Task: estimate the DFT (r2SCAN) result for Ti24SiC9PN6S (Cm) (no spin).
Answer: theoretical energy band gap 0.00 eV

Q: What does hybrid DFT (HSE06) give for CsHoCdTe3 (Cmcm) (remark: 4f levels left out)?
A: The theoretical energy band gap is 2.20 eV.

When MnGeN2 (Pna21) is measured, the band gap is 2.5 eV (powder, diffuse reflectance).
Task: estimate the hybrid DFT (HSE06) result for orthorhombic manganese germanium nitride.
Answer: theoretical energy band gap 2.81 eV

Q: What does DFT (r2SCAN) give for Ni3RhGe4 (P2_1/m)?
A: The theoretical energy band gap is 0.00 eV.

Task: estimate the hybrid DFT (HSE06) result for NaBa2Ta3O9 (P-3m1).
Answer: theoretical energy band gap 0.00 eV

Task: estimate the hybrid DFT (HSE06) result for InAlO2 (Pbca).
Answer: theoretical energy band gap 1.18 eV

In the lab, YN (Fm-3m) shows a band gap of 1.5 eV.
Task: estimate the DFT (r2SCAN) result for rock salt yttrium nitride.
Answer: theoretical energy band gap 0.59 eV

Q: What does hybrid DFT (HSE06) give for aluminum tetraoxycarbide (Cmc2_1)?
A: The theoretical energy band gap is 5.20 eV.

Q: What does an optimally tuned hybrid with spin-orbit coupling give for Sr3Ga4O9 (P-1)?
A: The theoretical energy band gap is 5.89 eV.

Q: What does HSEsol give for BaW2O6 (Cmcm)?
A: The theoretical energy band gap is 0.00 eV.

Q: What does hybrid DFT (HSE06) give for Ag2GaAlTe4 (I-4)?
A: The theoretical energy band gap is 1.64 eV.

Q: What does hybrid DFT (HSE06) give for CsHgScTe3 (Cmcm)?
A: The theoretical energy band gap is 1.50 eV.